Experiment gives AlSb (F-43m) a volume of 28.86 Å³/atom (diffraction). We ran r²SCAN on aluminum antimonide (AlSb) [#166] and found that its volume is 22.6 Å³ per atom.

We ran SevenNet-0 (machine-learned potential) on ScIn$_{4}$GaN$_{6}$ [#156] (biaxial ε$_{∥}$ = +1%, (0001) plane) and found that its elastic strain energy is 1.918 meV atom⁻¹ and its ⟨σ$_{∥}$⟩ (tension positive) is 1.999 GPa.

When Sn$_{3}$BrI$_{5}$ [#156] is calculated with HSE06@PBE, the computed minimum direct band gap is 2.191 eV.

When Ga$_{2}$AlSb$_{3}$ [#8] (Cm-ordered) is calculated with r²SCAN, the energy relative to the Cc ordering is -0.129 meV atom⁻¹.

We ran GGA-PBE on Co$_{3}$NiSi$_{8}$ [#139] (biaxial ε$_{∥}$ = +1%, (001) plane) and found that its computed E$_{gap}$ is 0.00 eV.

When K4CdP2 [R-3m] (on the lattice of K4ZnP2) is calculated with GGA-PBE (remark: doubtful), the ⟨ε$_{∞}$⟩ is 4.917 and the long-wavelength index of refraction (isotropic average) is 2.217.

When CsLiSnN2 [P-4m2] (+1% biaxial strain in the (001) plane) is calculated with PBE0@PBE, the computed E$_{gap}$ is 2.10 eV.

We ran GGA-PBEsol on Sc$_{3}$GaO$_{6}$ [#146] (constrained to the In$_{3}$GaO$_{6}$ lattice) (remark: doubtful) and found that its electron effective mass m* is 1.66 m₀.

We ran PBE0 on Sc$_{3}$InN$_{4}$ [#12] (46% unlike-species pairs, C2/m ordering) and found that its computed E$_{gap}$ is 2.94 eV.

We ran GGA-PBE on chlorargyrite (silver chloride) ((111)-plane biaxial strain: -3%, cell clamped out of plane) and found that its mean nearest-neighbour distance is 2.747 Å, its distance from silver to the closest atom in its first coordination shell is 2.747 Å and its distance from Ag to its farthest first-shell neighbor is 2.747 Å.

We ran SCAN on SnGe$_{3}$Se$_{3}$Te [#6] (+1.8% [100]/[010] shear strain) (remark: doubtful) and found that its electron effective mass m* is 0.23 m₀.

We ran GGA-PBEsol on KFeCl4 [P21/c] (no spin) (remark: doubtful: it relaxed to a cell whose proportions differ from the given one's by over 8%) and found that its energy difference E − E(FM start) is 1842 meV per Fe atom.

We ran r²SCAN on AgCuAl$_{2}$ [#25] (ε_[001] = +3%, uniaxial) and found that its computed E$_{gap}$ is 0.00 eV.

When In4P3As [R-3m] is calculated with GFN1-xTB (tight binding), the lowest zone-center optical phonon frequency (negative if imaginary) is 88.36 cm^-1.

In the lab, unstrained Ag (phase not stated) shows a density of 10.5 g/cm³ (293 K, cubic). We ran r²SCAN on silver (Ag) [#166] (ε_[1-100] = -3%, uniaxial) and found that its unit-cell edge length c is 21.56 Å, its density is 10.40 g/cm3, its mean nearest-neighbour distance is 2.842 Å, its distance from silver to the closest atom in its first coordination shell is 2.842 Å, its distance from Ag to its farthest first-shell neighbor is 2.964 Å and its mean lateral strain ε$_{lat}$ is 1.252 %.

We ran DFT-LDA on GaAlAs$_{2}$ [#156] and found that its volume is 22.3 Å³ per atom.

When Pt4GeV [P-6m2] (-2.4% biaxial strain in the (0001) plane) is calculated with MACE-MPA-0 (machine-learned potential), the volume is 15.2 Å³ per atom.

When HfCoNiSi$_{2}$ [#131] is calculated with MACE-MPA-0 (machine-learned potential), the aggregate shear-wave velocity V$_{S}$ is 3.180 km/s and the Debye temperature from elastic constants is 442.6 K.

We ran rev-vdW-DF2 on ZnSnS$_{2}$ [#187] (pressure: 1.5 GPa) and found that its volume is 25.8 Å³ per atom.

We ran r²SCAN on Pd2Ni6Ge7Si [Pm] (+0.5% biaxial strain in the (001) plane) and found that its volume is 13.9 Å³ per atom.

Measurements on BiPO4 (P21/m) find a volume of 13.44 Å³/atom (diffraction). We ran PET-OMAD-S (machine-learned potential) on BiPO4 [I41/amd] and found that its volume is 13.1 Å³ per atom.

In the lab, Ti2N (I41/amd) shows a volume of 12.58 Å³/atom (diffraction). We ran GFN1-xTB (tight binding) on delta′-dititanium nitride and found that its volume is 12.2 Å³ per atom.

Measurements on HfTiO4 (orthorhombic, Pbcn) find a refractive index of 2.08 (film, at 550 nm, as deposited, XPS Hf:Ti 0.48:0.52). When HfTiO4 [I-4m2] (at 2.5 GPa) is calculated with GGA-PBEsol, the lowest zone-center optical phonon frequency (negative if imaginary) is -77.94 cm^-1, the ⟨ε$_{∞}$⟩ is 5.407, the long-wavelength index of refraction (isotropic average) is 2.325 and the linear birefringence (e-ray index minus o-ray index) is -0.146.

We ran GGA-PBEsol on MoRu$_{3}$ [#44] (ε_[001] = +1.5%, uniaxial) and found that its volume is 13.9 Å³ per atom.